DFT results

Measurements on WS2 (P63/mmc) find a volume of 17.68 Å³/atom (diffraction). PBE+D3(BJ) predicts that WS2 (P63/mmc) has a volume of 17.4 Å³ per atom.
DFT (r2SCAN) gives MoNaO2 (11-20) (R-3m) (slab thickness = 5.6 Å) a mean distance to the nearest neighbour of 2.047 Å, a distance between the film's outermost nuclei of 4.963 Å and a shortest distance between two atoms of 1.953 Å.
DFT (PBE) gives NiPtSi2 (100) (Pmn21) (slab thickness = 10.6 Å) a work function of 4.87 eV.
DFT (PBE) gives ordered AlAs0.4P0.2Sb0.4 (C2) (remark: doubtful) a mean electron mass of 0.33 electron masses.